Simulation summary

InGa3V4O16 [C2] by DFT (PBEsol) -> volume per atom 10.0 Å³ per atom
Ca₄Bi₄O₈IBrCl₂ [Cm] by MACE-MPA-0 (machine-learned potential) -> volume per atom 21.1 Å³ per atom
ZrCoC [P6̄2m] by SevenNet-0 (machine-learned potential) -> volume per atom 11.6 Å³ per atom
Fe₃Ge [Cmcm] by DFT (PBEsol) -> volume per atom 11.6 Å³ per atom [observed: Fe3Ge (P63/mmc): volume = 12.21 Å³/atom (diffraction)]
Ta₄CoIr₅Al₆ [I4̄2m] by DFT (PBEsol) -> volume per atom 14.7 Å³ per atom
HfZrH₄S₄ [C2/m] by rVV10 -> volume per atom 19.1 Å³ per atom
BiSb₅Se₄S₂Te₃ [P1] by rev-vdW-DF2 -> volume per atom 28.7 Å³ per atom
RbMgCrBr6 [P312] by DFT (r2SCAN) -> volume per atom 33.7 Å³ per atom
In₆TaVO₈ [Pmm2] by vdW-DF-C09 -> volume per atom 18.6 Å³ per atom
CaYLi₂Pb₂ [C2/m] by hybrid DFT (HSE06) -> volume per atom 25.1 Å³ per atom
MgAl₂Se₂S₂ [C2] by DFT (r2SCAN) -> volume per atom 23.5 Å³ per atom
ScAsS₄ [I4̄] by DFT (LDA) (remark: doubtful: it relaxed to a cell whose proportions differ from the given one's by over 8%) -> volume per atom 21.5 Å³ per atom
VGe₂O₆ [C2/c] by CHGNet 0.3.0 (machine-learned potential) -> volume per atom 13.1 Å³ per atom
Cd₅S₂Se₂Te [Cm] by Stillinger-Weber (force field) -> volume per atom 27.6 Å³ per atom
Ga₄Al₃InAs₆Sb₂ [Cm] by DFT (PBEsol) -> volume per atom 24.9 Å³ per atom
Pt₂NiSi₄ [R3̄m] by PET-OMat-S (machine-learned potential) -> volume per atom 15.2 Å³ per atom
LiRuO3 [Pnma] by r2SCAN+D3(BJ)-ATM -> volume per atom 9.3 Å³ per atom
BiTeCl [P6₃mc] by DFT (LDA) -> volume per atom 31.2 Å³ per atom
La₃O₈ [P3̄1m] by SevenNet-l3i5 (machine-learned potential) -> volume per atom 18.6 Å³ per atom
Mg₃Zn₃Se₅O [R32] by DFT (PBEsol) -> volume per atom 21.4 Å³ per atom
MgNb2Ir3 [P4/mmm] by DFT (r2SCAN) -> volume per atom 15.6 Å³ per atom
Sr₄TeSeH₄ [P2/m] by hybrid DFT (HSE06) -> volume per atom 21.5 Å³ per atom
Sc₂Pt₄AlSi [Amm2] by PET-OMat-S (machine-learned potential) -> volume per atom 16.4 Å³ per atom
YIrSi [Pnma] by DFT (r2SCAN) -> volume per atom 17.9 Å³ per atom